When orthorhombic Ni2SiAs in Pmn21, #31 is calculated with MACE-MPA-0 (machine-learned potential), the cell volume per atom is 13.2 Å3/atom. When Mg2SSe in P3m1 is calculated with PBEsol+D3, the E_f is -1.37 eV atom⁻¹. We ran optB88-vdW on orthorhombic Sc3W3Bi2 in Amm2, #38 (at 2 GPa) and found that its cell volume per atom is 20.9 Å3/atom. When CrN in P63mc (on the lattice of MoN) is calculated with PBEsol (remark: doubtful), the mean NN distance is 1.964 Å and the ⟨dNN⟩ (Cr site, 6-fold coordination) is 2.166 Å. We ran PBEsol on orthorhombic HZO in Pmmn, #59 (-1.5% biaxial strain in the (001) plane) (remark: doubtful) and found that its hole conductivity effective mass (directional harmonic mean) is 1.162 m0. When orthorhombic CdSnSeTe in Ima2, #46 is calculated with PBE, the cell volume per atom is 29.5 Å3/atom. We ran r2SCAN+D3(BJ) on Ga6AlN3As4 in R3m (+2% biaxial strain in the (0001) plane) and found that its calculated energy gap is 0.00 eV. We ran revPBE on tetragonal Ba2NbSnO6 in P4/mmm, #123 (+0.75% biaxial strain in the (001) plane) and found that its density of electronic states g(E) within roughly 0.2 eV on either side of the Fermi level is 0.110 states/eV per atom. When cubic PbBF4I in F-43m, #216 is calculated with HSE06, the calculated energy gap is 3.42 eV. Experiment gives unstrained AgBr (Fm-3m) a volume of 24.04 Å³/atom (diffraction). When B3 silver(I) bromide (+1% biaxial strain in the (001) plane) is calculated with r2SCAN, the cell volume per atom is 30.4 Å3/atom. In the lab, PtSi (Pnma) shows a volume of 14.79 Å³/atom (diffraction). When PtSi in Pm-3m is calculated with PBEsol, the cell volume per atom is 14.1 Å3/atom. When monoclinic BaSrIn2O5 in Cc, #9 (+1.5% uniaxial strain along [100]) is calculated with PBEsol+D3, the calculated min. direct gap is 0.969 eV. In the lab, AlSb (F-43m) shows a highest zone-centre phonon of 319 cm⁻¹ (infrared reststrahlen reflectivity). When wurtzite aluminum antimonide in P63mc, #186 is calculated with PBE (remark: without LO-TO splitting), the highest-frequency Γ mode without LO–TO splitting is 311 cm-1. We ran optB88-vdW on Pb3SnS4 in P4/mmm (remark: doubtful: the gap is so narrow that the bands may be crossed or inverted) and found that its calculated min. direct gap is 0.054 eV. We ran r2SCAN on a sheet of SnCdTe2 and found that its effective mass of electrons is 0.32 m0. When ZrTiNbN3 in I4mm (-1% biaxial strain in the (001) plane) is calculated with PBE, the density of electronic states g(E) within roughly 0.2 eV on either side of the Fermi level is 0.425 states/eV per atom, the ΔE vs. the undeformed cell is 4.603 meV/atom and the mean biaxial stress (tension positive) is -6.843 GPa. When monoclinic ScBiO3 in Cc, #9 (-3.6% biaxial strain in the (100) plane, other dimensions held) is calculated with PET-MAD-S 1.6 (machine-learned potential) (remark: doubtful), the ΔE vs. the undeformed cell is 27.34 meV/atom and the mean biaxial stress (tension positive) is -9.751 GPa. We ran PBE on trigonal ScYAl2O6 in P-3m1, #164 (at 5 GPa) and found that its effective mass of electrons is 0.43 m0. Experimentally, unstrained VSi2 (P6222) has a band gap of 0 eV (a metal, no gap). We ran r2SCAN on C40 vanadium disilicide (-1.5% uniaxial strain along [11-20]) and found that its calculated energy gap is 0.00 eV. In the lab, MnGeO3 (R-3) shows an ordered moment of 4.6 μB (for Mn, at 4.2 K, by neutron diffraction, on a powder). When ilmenite-type manganese metagermanate in R-3, #148 (at 20 GPa) is calculated with LAK, the hole conductivity effective mass (directional harmonic mean) is 2.773 m0 and the highest spin magnetic moment among all atomic sites is 4.474 μB. When cubic ReAg in Pm-3m, #221 is calculated with RPBE, the density of electronic states g(E) within roughly 0.2 eV on either side of the Fermi level is 0.994 states/eV per atom and the average Fermi velocity is 4.784 10⁵ m/s. We ran PBE on KYS2 in R-3m (-1.5% biaxial strain in the (0001) plane) (remark: without LO-TO splitting) and found that its highest-frequency Γ mode without LO–TO splitting is 272 cm-1. When trigonal PbSi3C2Ge2 in P3m1, #156 (at 6 GPa) is calculated with GFN1-xTB (tight binding), the density of electronic states g(E) within roughly 0.2 eV on either side of the Fermi level is 0.202 states/eV per atom. In the lab, SrTiO3 (Pm-3m) shows a density of 5118 kg/m³ (single crystal). When tetragonal strontium titanium oxide in P4mm, #99 is calculated with PBE, the theoretical density is 4.946 g/cm^3, the mean NN distance is 2.077 Å, the lattice constant a is 3.932 Å, the c lattice constant is 3.984 Å and the ⟨dNN⟩ (Sr site, 12-fold coordination) is 2.794 Å.